Simulation summary

Calculations on NdMg$_3$ (Fm$\bar{3}$m, #225) with r2SCAN yield a volume per atom of 25 A^3/atom. Experimentally, it has a volume of 25.23 Å³/atom (diffraction).

Calculations on Y5HfSb6 (C2/m) with r²SCAN+rVV10 yield a volume per atom of 28 A^3/atom.

Calculations on Y$_2$NiIr$_2$ (Immm, #71) with r2SCAN yield a volume per atom of 19 A^3/atom.

Calculations on La$_4$Bi$_2$SbP (P2/m, #10) with r²SCAN+rVV10 yield a volume per atom of 34 A^3/atom.

With r2SCAN, we obtain for CaMg2TeO6 (R3) a volume per atom of 12 A^3/atom.

With r2SCAN, we obtain for LiSr$_2$ScB$_4$O$_{10}$ (P2$_1$/c, #14) a volume per atom of 11 A^3/atom. Experimentally, it has a volume of 11.08 Å³/atom (diffraction).

Calculations on ThPd (Pnma, #62) with r2SCAN yield a volume per atom of 24 A^3/atom. In the lab, it shows a volume of 24.25 Å³/atom (diffraction).

Calculations on rhombohedral KCo2RhCl8 (R-3, rhombohedral) with r²SCAN+U+rVV10 yield a volume per atom of 23 A^3/atom.

Calculations on Ba$_2$Cu$_7$(AsO$_4$)$_6$ (P$\bar{1}$, #2) with r2SCAN yield a volume per atom of 13 A^3/atom. When Ba2Cu7(AsO4)6 (P-1) is measured, the volume is 12.82 Å³/atom (diffraction).

With r²SCAN+rVV10, we obtain for Ce(HSeO$_3$)(SeO$_3$) (Pca2$_1$, #29) a volume per atom of 14 A^3/atom.

With r2SCAN, we obtain for Cu$_6$OF$_{11}$ (P1, #1) a volume per atom of 11 A^3/atom.

Calculations on Cs$_2$RbHgF$_6$ (Fm$\bar{3}$m, #225) with r2SCAN yield a volume per atom of 22 A^3/atom.

With r²SCAN+rVV10, we obtain for CsCd3Br7 (C2/m) a volume per atom of 30 A^3/atom.

With r2SCAN, we obtain for WPt$_2$Si$_3$ (Pmc2$_1$, #26) a volume per atom of 15 A^3/atom.

With r2SCAN, we obtain for Ba$_2$AgGe (P2$_1$/m, #11) a volume per atom of 35 A^3/atom.

Calculations on Mn$_5$AuCl$_{12}$ (C2/m, #12) with r²SCAN+U+rVV10 yield a volume per atom of 23 A^3/atom.